{"compound": "LiScRhSb", "space_group": "F-43m", "method": "HSE06", "calculated smallest direct gap [eV]": 1.530, "hole mass (harmonic mean over directions) [m_e]": 0.292}
{"compound": "LiRhSe2", "space_group": "R3m", "method": "TASK", "calculated smallest direct gap [eV]": 1.507}
{"compound": "Al5P2As3", "space_group": "I-4m2", "method": "PBE0", "calculated smallest direct gap [eV]": 2.955}
{"compound": "zinc-blende CdTe", "system": "+1% uniaxial strain along [111], other dimensions held", "experimental value": "unstrained CdTe (cubic, F-43m): band gap 1.44 eV (direct)", "method": "HSE06", "calculated smallest direct gap [eV]": 1.476}
{"compound": "SnSe2O6", "space_group": "P21/c", "system": "-2.4% biaxial strain in the (100) plane", "method": "HSE06", "calculated smallest direct gap [eV]": 5.312, "energy relative to the unstrained cell [meV/atom]": 3.041, "mean in-plane stress, positive in tension [GPa]": -1.335}
{"compound": "MgC2", "space_group": "P42/mnm", "method": "HLE17", "calculated smallest direct gap [eV]": 3.652}
{"compound": "Li5NBr2", "space_group": "Immm", "system": "at 8 GPa", "method": "HISS", "calculated smallest direct gap [eV]": 4.063}
{"compound": "AlIn5As2Sb4", "space_group": "P3m1", "method": "r2SCANh", "calculated smallest direct gap [eV]": 0.287}
{"compound": "PtSn2HfS8", "space_group": "C2/m", "system": "+3% biaxial strain in the (100) plane, other dimensions held", "method": "GLLB-SC", "calculated smallest direct gap [eV]": 1.660}
{"compound": "scheelite-type VScO4", "system": "+0.75% biaxial strain in the (001) plane", "experimental value": "unstrained VScO4 (I41/amd): optical gap 3.49 eV (77 K, lowest band of the luminescence excitation spectrum)", "method": "HSE06", "calculated smallest direct gap [eV]": 4.097, "energy relative to the unstrained cell [meV/atom]": 1.249, "mean in-plane stress, positive in tension [GPa]": 2.516}
{"compound": "HfOS", "space_group": "P4/nmm", "method": "HSE06", "calculated smallest direct gap [eV]": 1.955}
{"compound": "Li2ClBr", "space_group": "P-4m2", "system": "at 0.5 GPa", "method": "vdW-DF3-opt2", "calculated smallest direct gap [eV]": 5.122}
{"compound": "PbP2O6", "space_group": "C2/m", "method": "HSEsol", "calculated smallest direct gap [eV]": 5.859, "hole mass (harmonic mean over directions) [m_e]": 1.837}
{"compound": "In3GaP4", "space_group": "Pmm2", "system": "on the lattice of In3GaAs4", "experimental value": "In0.75Ga0.25P (P63mc): band gap 1.6 eV (nanostructure, 10 K, photoluminescence assigned to band-to-band emission)", "method": "HSE06", "calculated smallest direct gap [eV]": 0.900}
{"compound": "TiKFrCl6", "space_group": "F-43m", "method": "DD-r2SCANH", "calculated smallest direct gap [eV]": 5.231}
{"compound": "SnZr2S2Se4", "space_group": "P3m1", "method": "LDA", "calculated smallest direct gap [eV]": 0.954}
{"compound": "RhLiRb2Br6", "space_group": "P-3m1", "system": "+2% uniaxial strain along [11-20]", "method": "r2SCAN", "calculated smallest direct gap [eV]": 1.777}
{"compound": "Al3GaP3As", "space_group": "Pmm2", "method": "optB88-vdW", "calculated smallest direct gap [eV]": 1.721}
{"compound": "Al2TeSe4", "space_group": "I4/m", "system": "at 1 GPa", "method": "DD-PBE0", "calculated smallest direct gap [eV]": 2.451}
{"compound": "Sn2SiGeO8", "space_group": "I-4m2", "method": "HISS", "calculated smallest direct gap [eV]": 5.173, "hole mass (harmonic mean over directions) [m_e]": 3.226, "shear modulus (Hill average) [GPa]": 92.66, "Young's modulus (Hill average) [GPa]": 247.0, "elastic constant C11 [GPa]": 427.2, "elastic constant C12 [GPa]": 110.5}
{"compound": "PH4Br", "space_group": "P4/nmm", "system": "+1.5% shear strain between [100] and [001]", "method": "DD-r2SCANH", "calculated smallest direct gap [eV]": 6.665}
{"compound": "LiSb3O4Br2", "space_group": "Amm2", "method": "r2SCAN+D4", "calculated smallest direct gap [eV]": 2.956}
{"compound": "PbZn3SSe3", "space_group": "Pmm2", "method": "SCAN0", "calculated smallest direct gap [eV]": 2.946}
{"compound": "Li2RbCsTe2", "space_group": "P4mm", "method": "PBE0", "calculated smallest direct gap [eV]": 3.693}